Computed values

DFT-PBE gives LaTaO4 (Cmc21) (+1.5% biaxial strain in the (001) plane, other dimensions held) a calculated bandgap energy of 3.30 eV.

GFN1-xTB (tight binding) gives AsIn$_{3}$P$_{2}$ (P3m1, #156) a bulk modulus of 62 GPa.

PET-OMat-S (machine-learned potential) predicts that In2GaAlN4 (Aem2) has an energy relative to the I-4 ordering of 8.239 meV per atom.

DFT-PBEsol predicts that HfMoS$_{4}$ (Cmmm, #65) has a ΔE$_{f}$ of -0.93 eV/atom.

DFT-PBE predicts that Ge$_{3}$PbRu$_{4}$ (R3, #146) has an atomic volume of 15.8 Å³ per atom.

PBE+D3(BJ) gives MoS$_{4}$Zr (P-6m2, #187) (-0.75% [11-20] uniaxial strain) a unit-cell parameter c of 12.03 Å, a calculated density of 4.537 g/cm3, an average nearest-neighbor distance ⟨d$_{NN}$⟩ of 2.479 Å, a minimum first-shell distance around Zr of 2.520 Å, a distance from Zr to its farthest first-shell neighbor of 2.524 Å and an average strain perpendicular to the loading direction of 0.205 %.

DFT-PBEsol predicts that ordered KTa$_{0.5}$Nb$_{0.5}$O$_{3}$ (R3m, #160) has an atomic volume of 12.7 Å³ per atom.

WC gives CaOs$_{4}$Sb$_{12}$ skutterudite (remark: doubtful) a density of states within about 0.4 eV of the Fermi energy of 0.525 states/eV per atom.

DFT-PBE gives Li2ZnCdP2 (P-4m2) (-1% uniaxial strain along [100]) an E$_{strained}$ − E$_{unstrained}$ of 0.608 meV per atom and an axial stress under uniaxial loading (tensile positive) of -1.069 GPa.

DFT (LDA) predicts that AsBiGaIn (P3m1, #156) (remark: without LO-TO splitting) has a highest-frequency Γ mode without LO–TO splitting of 240 cm-1.

LDA (VWN) gives CoPd3Ni2 (C2/m) a magnetic moment of 0.71 μB per atom.

DFT-PBEsol gives trigonal Te (P3121) (+1.5% uniaxial strain along [1-100]) an atomic volume of 32.3 Å³ per atom. Experiment gives unstrained Te (P3121) a volume of 33.99 Å³/atom (diffraction).

r2SCANh predicts that t-O$_{2}$Zr has a calculated bandgap energy of 5.49 eV. When it is measured, the band gap is 5.78 eV (tetragonal, direct).

TPSS gives SrLiSn (P63/mmc) (+1% biaxial strain in the (0001) plane) an E$_{strained}$ − E$_{unstrained}$ of 1.379 meV per atom and an average of the two in-plane principal stresses (tension taken as positive) of 0.773 GPa.

MACE-MPA-0+D3(BJ) (machine-learned potential) predicts that GaMgO$_{4}$Sc (R3m, #160) (-0.5% [0001] uniaxial strain) has an atomic volume of 11.3 Å³ per atom.

WC predicts that Sr2TiRuO6 (P4/mbm) has a magnetic moment of 0.15 μB per atom.